Calculated properties

Compound, Space group, System, measured, Functional, Result
ordered PdSn0.5Ge0.5, Pmn21, -1% uniaxial strain along [100], -, revPBE, density of states within about 0.2 eV of the Fermi level 0.249 states/eV per atom
B2 MgY, Pm-3m, -, a = 3.81 Å (diffraction), GGA-PBE, lattice constant a 3.801 Å; density 3.423 g/cm³; mean distance to the nearest neighbour 3.292 Å
D023 zirconium trialuminide, -, +4.5% biaxial strain in the (001) plane, -, TPSS, density of states within about 0.2 eV of the Fermi level 0.329 states/eV per atom
Sr3MgFe2O6, P4/mmm, -, -, GGA-PBEsol, volume 13.2 Å³/atom